DFT results

With PET-OMAD-S (machine-learned potential), we obtain for Cs3As (Fm-3m) a volume of 41 Å³ per atom. In experiments on Cs3As (P63cm), the volume is 46.77 Å³/atom (293 K, diffraction).
Calculations on AgCuGa2S2Te2 (C2) with DFT-LDA yield a volume of 23 Å³ per atom.
With r2SCAN meta-GGA, we obtain for CaScZn4 (Pmmm) (-2% (001) biaxial strain) a volume of 18 Å³ per atom.
Calculations on TiV5 (P2/m) with WC yield a volume of 14 Å³ per atom.
With vdW-DF-cx, we obtain for HfIrGe (P-6m2) a volume of 16 Å³ per atom.
With r2SCAN meta-GGA, we obtain for Cu2SiS2Te (Imm2) (at 16 GPa) a volume of 17 Å³ per atom.
With MS-PBEl, we obtain for CrCu3 (Fm-3m) (remark: not the ground state) a volume of 12 Å³ per atom.
Calculations on Tl4As3Bi (P-43m) with DFT-LDA yield a volume of 31 Å³ per atom.
Calculations on ordered In0.5Ga0.5N (Pmn2_1) with r2SCAN+SOC yield a volume of 13 Å³ per atom.
With rVV10, we obtain for CdSbBr (P2_1/m) a volume of 32 Å³ per atom.
Calculations on CsSnFBr2 (P2_1/m) (at 3 GPa) with r2SCAN+SOC yield a volume of 28 Å³ per atom.
Calculations on Cr3Si-type Nb3Sb (+2.4% (110) biaxial strain) with optB86b-vdW yield a volume of 19 Å³ per atom. In experiments on unstrained Nb3Sb (Pm-3n), the volume is 18.24 Å³/atom (diffraction).